First-principles data

At the MACE-MPA-0 (machine-learned potential) level, VMoN2 (P-3m1) shows a formation energy of -0.65 eV/atom. At the PBEsol level, N3 Sc2 Y1 (Immm) (remark: doubtful: it includes the strain energy of another functional's geometry) shows a formation energy of -1.98 eV/atom. At the MACE-MPA-0 (machine-learned potential) level, PbCdTe2 (I4/mcm) shows a formation energy of -0.30 eV/atom. According to PBEsol, C1 Ta1 (P6_3/mmc) (starting model isostructural with NiAs) has a formation energy of -0.31 eV/atom. As measured, C1 Ta1 (Fm-3m) has a formation enthalpy of -146.5 kJ/mol (298 K). According to PBE+D3(BJ), Li2 Mg1 Sn1 (P4/mmm) has a formation energy of -0.34 eV/atom. According to PBEsol, As1 Cd2 Cl1 (R-3m) (remark: doubtful: it includes the strain energy of another functional's geometry) has a formation energy of -0.31 eV/atom. At the PBE level, Au1 Cl4 Li3 (I4/mmm) shows a formation energy of -1.32 eV/atom. According to LDA, O2 Si1 (I4/mmm) (remark: doubtful: it includes the strain energy of another functional's geometry) has a formation energy of -2.94 eV/atom. When O2 Si1 (phase not stated) is measured, the formation enthalpy is -217.7 kcal/mol (298 K, crystalline). According to LDA, Br3 Cd2 I1 (P-6m2) has a formation energy of -0.82 eV/atom. According to PBEsol, Na1 O3 Sb1 (P4/mbm) has a formation energy of -1.54 eV/atom. At the MACE-MPA-0 (machine-learned potential) level, La2 Na2 O10 Si3 (I4/mmm) shows a formation energy of -2.86 eV/atom. According to SevenNet-l3i5 (machine-learned potential), orthorhombic PtSi (Pnma) has a formation energy of -0.68 eV/atom. Measurements on it find a formation enthalpy of -120 kJ/mol (298.15 K). According to PBEsol, Al1 Sc2 Zn1 (P4/mmm) has a formation energy of -0.44 eV/atom. According to vdW-DF-cx, Cd3 Mg2 O5 (I-4m2) has a formation energy of -1.85 eV/atom. According to RPBE, Cd1 Mg1 Te5 Zn3 (R3m) (remark: doubtful: it includes the strain energy of another functional's geometry) has a formation energy of -0.47 eV/atom. At the PBE level, Ge1 Si1 (I-4m2) shows a formation energy of 0.32 eV/atom. At the rev-vdW-DF2 level, Bi2 Ge1 Mn1 Te5 (P3m1) shows a formation energy of -0.13 eV/atom. At the PBEsol level, WS3 (P6/mmm) shows a formation energy of -0.08 eV/atom. At the r2SCAN+D3(BJ) level, S5 Se3 Sn4 (Pm) (ordered, space group Pm, 33% unlike pairs) shows a formation energy of -0.52 eV/atom. At the PBE level, Al1 Ca2 Nb1 O6 (P4/mmm) shows a formation energy of -2.94 eV/atom. At the r2SCAN+rVV10 level, HgMgTe2 (P63mc) (remark: doubtful: it includes the strain energy of another functional's geometry) shows a formation energy of -0.57 eV/atom. According to LDA, CsCl-type InSe (remark: doubtful: it includes the strain energy of another functional's geometry) has a formation energy of -0.20 eV/atom. When InSe (R3m) is measured, the formation enthalpy is -118 kJ/mol (at 298 K). According to PW91, Cd1 Hg5 S6 (C2) (remark: doubtful: it includes the strain energy of another functional's geometry) has a formation energy of -0.19 eV/atom. At the PBE level, Ca1 Mn1 O2 S1 (P4/mmm) (remark: doubtful: it includes the strain energy of another functional's geometry) shows a formation energy of -1.63 eV/atom. At the MACE-MPA-0 (machine-learned potential) level, Ba1 C2 Ca1 O6 (R-3m) shows a formation energy of -2.43 eV/atom. According to PBE, Bi1 Cd3 P1 (Cmme) (remark: doubtful: it includes the strain energy of another functional's geometry) has a formation energy of 0.11 eV/atom. At the PBE level, Nb1 Si6 Ti1 V1 (P2) shows a formation energy of -0.53 eV/atom. At the PBE level, Ba2 In1 O6 P1 (P4/mmm) shows a formation energy of -2.04 eV/atom. At the r2SCAN+D3(BJ) level, Hg1 Pb1 S2 (P3m1) (remark: doubtful) shows a formation energy of -0.27 eV/atom. At the PET-MAD-S 1.6 (machine-learned potential) level, Al2 As1 P1 (R3m) shows a formation energy of -0.67 eV/atom. According to PBE+D3(BJ), Cu1 O2 Sn1 (P4mm) has a formation energy of -0.82 eV/atom. At the PET-MAD-S 1.6+D3(BJ) (machine-learned potential) level, Ga3 In1 S1 Se3 (P3m1) shows a formation energy of -0.69 eV/atom.